Computed values

formula; symmetry; theory; remark; theoretical band gap E_g [eV]; experimental value
AgNb2Se4; P3m1; r²SCAN+rVV10; -; 0.0; -
Al2(SeO4)3; R-3; HSE06; -; 5.8; -
BiGdO3; R-3; HSE06; -; 3.9; BiGdO3 (fluorite-type cubic, Fm-3m): band gap = 2.25 eV (powder, UV-Vis diffuse reflectance)
Nb5Ta4Ti2; P-1; r²SCAN+rVV10; -; 0.0; -
Ba3Sb4; Fdd2; HSE06; -; 0.8; -
Li8Mg7NiO16Rb8; Cm; HSE06; -; 3.7; -
BaBi2; P2_1/m; HSE06; -; 0.0; -
Au2Ba3Na3; P-62m; r2SCAN; -; 0.0; -
AgHg2GaTe4; I-42m; r²SCAN+rVV10; without spin-orbit coupling; 0.1; -
ε-silver vanadium oxide; -; an optimally tuned hybrid with spin-orbit coupling; -; 2.8; Ag2V4O11 (C2/m): band gap = 2.0 eV (nanostructure, diffuse reflectance)
F6IrMg; R-3; HSE06; -; 2.1; -
BiIr6O36Y17; P1; DD-r²SCANH with spin-orbit coupling; -; 3.7; -